Computed values

Crystal & Space group & System & Theory & Remark & Result & measured \\
\hline
fct iron platinum & - & +0.5% biaxial strain in the (001) plane & DFT (PBEsol) & - & theoretical band gap 0.00 eV & - \\
PtPd4 intermetallic & R-3m & -1% uniaxial strain along [0001] & r2SCAN meta-GGA & - & density of states within about 0.2 eV of the Fermi level 1.842 states/eV per atom & - \\
TiCo2Ga intermetallic & P4/mmm & - & DFT (PBEsol) & - & density of states within about 0.2 eV of the Fermi level 0.731 states/eV per atom; mean Fermi velocity 2.573 10⁵ m/s & - \\
PdRuCo8 & P2/m & -3% biaxial strain in the (010) plane & rev-vdW-DF2 & - & density of states within about 0.2 eV of the Fermi level 1.339 states/eV per atom; spin polarisation near the Fermi level -28.41 %; largest spin moment on one atom 1.611 μB & - \\
ScCu2 intermetallic & I41/amd & - & DFT (PBE) & - & formation energy -0.14 eV/atom & - \\
strontium lead titanium oxide SrPbTi2O6 & I-42m & +4.5% biaxial strain in the (001) plane & rev-vdW-DF2 & - & theoretical smallest direct gap 1.805 eV & - \\
Ru2IrAg intermetallic & Pmm2 & +0.5% biaxial strain in the (001) plane & DFT (PBEsol) & - & volume 14.4 Å³/atom & - \\
Hf2Ta2NbC5 & R-3m & +2% biaxial strain in the (0001) plane & SevenNet-l3i5 (machine-learned potential) & - & volume 12.1 Å³/atom & - \\
tin lead germanide SnPbGe2 & Pmm2 & -0.8% biaxial strain in the (100) plane & PET-OMAD-S (machine-learned potential) & without LO-TO splitting & highest zone-center phonon frequency 225 cm-1 & - \\
MnCuZnAl intermetallic & P4mm & - & PET-OMat-S (machine-learned potential) & - & formation energy -0.16 eV/atom & - \\
gallium aluminum oxide GaAlO3 & Cm & -2% biaxial strain in the (001) plane & DFT (PBE) & - & longest distance from O to its first shell of neighbours 2.051 Å; strain normal to the (001) plane 1.211 % & - \\
lanthanum titanium aluminum oxide LaTiAl2O6 & R32 & on the lattice of LaYAl2O6 & DFT (PBE) & - & density of states within about 0.2 eV of the Fermi level 0.310 states/eV per atom; spin polarisation near the Fermi level 100 %; largest spin moment on one atom 0.756 μB & - \\
rubidium chromium fluoride Rb3Cr2F9 & P63/mmc & - & PBE+U & - & formation energy -3.10 eV/atom & - \\
InGa2P2As & Imm2 & - & DFT (PBEsol) & - & volume 22.9 Å³/atom & - \\
CN2Nb2Ta & C2 & +1.2% biaxial strain in the (100) plane & PET-OMat-S (machine-learned potential) & - & energy relative to the unstrained cell 5.456 meV/atom; mean in-plane stress, positive in tension 6.506 GPa & - \\
O8Si2SnTi & P3 & P3 order with 50% unlike pairs & MACE-MPA-0 (machine-learned potential) & - & formation energy -2.62 eV/atom & - \\
Cu2IrAg intermetallic & C2/m & - & DFT-LDA & - & density of states within about 0.2 eV of the Fermi level 0.662 states/eV per atom; mean Fermi velocity 4.007 10⁵ m/s & - \\
Co3Pd3In2Bi2 intermetallic & Pmm2 & -1% biaxial strain in the (010) plane & DFT (PBEsol) & - & lattice constant a 4.344 Å; lattice constant b 5.330 Å; lattice constant c 7.532 Å; density 10.89 g/cm³; mean distance to the nearest neighbour 2.525 Å; shortest distance from Co to its first shell of neighbours 2.384 Å & - \\
orthorhombic caesium calcium iodide & - & - & PBE0@PBE & - & theoretical band gap 5.46 eV & - \\
LaLuAl2O6 & I-42m & - & SevenNet-0 (machine-learned potential) & - & lowest optical phonon at the zone centre (negative if imaginary) -138.4 cm⁻¹ & - \\
CdPb3O4 & P4mm & - & PBE+D3(BJ) & - & density 8.703 g/cm³; mean distance to the nearest neighbour 2.309 Å; lattice constant a 4.166 Å; lattice constant c 8.773 Å; mean distance from the Pb site to its 4 nearest neighbours 2.371 Å & - \\
SSeZn2 & R3m & - & DFT (PBEsol) & - & lattice constant a 3.883 Å; lattice constant c 19.04 Å; density 4.845 g/cm³; mean distance to the nearest neighbour 2.348 Å; shortest distance from Zn to its first shell of neighbours 2.315 Å; longest distance from Zn to its first shell of neighbours 2.439 Å & - \\
GeHf2O8Sn & Cmmm & -0.75% biaxial strain in the (010) plane & r2SCAN meta-GGA & - & lattice constant a 6.579 Å; lattice constant b 6.714 Å; lattice constant c 6.199 Å; density 8.203 g/cm³; mean distance to the nearest neighbour 1.960 Å; shortest distance from Hf to its first shell of neighbours 2.040 Å & - \\
B3N4Sc & C2/m & - & rev-vdW-DF2 & - & volume 8.7 Å³/atom & - \\
CuInSSe & Pmm2 & - & HSEsol & - & theoretical smallest direct gap 0.852 eV & CuInSSe (alloy, I-42d): band gap = 1.2 eV \\
AlSc2Ga3N6 & P3m1 & +1% uniaxial strain along [0001] & MACE-MPA-0 (machine-learned potential) & - & energy relative to the unstrained cell 1.268 meV/atom; uniaxial stress, positive in tension 4.032 GPa & - \\
C2N3Nb2Ti3 & R3m & +2.25% biaxial strain in the (0001) plane & MACE-MPA-0 (machine-learned potential) & - & volume 10.6 Å³/atom & - \\
SSe2Sn3 & P-3m1 & at 4.5 GPa & DFT (PBE) & without LO-TO splitting & highest zone-center phonon frequency 212 cm-1 & - \\
hafnium palladium telluride HfPdTe4 & P-3m1 & - & rev-vdW-DF2 & - & formation energy -0.54 eV/atom & - \\
strontium nickel arsenide SrNi2As2 & P4/nmm & - & DFT (PBEsol) & - & formation energy -0.70 eV/atom & - \\
tungsten molybdenum oxide WMoO6 & P4cc & -0.8% biaxial strain in the (001) plane & HSE06@PBE & - & theoretical band gap 2.53 eV & - \\
Se3Sn2Te & P-3m1 & - & PBE+D3(BJ) & - & formation energy -0.29 eV/atom & - \\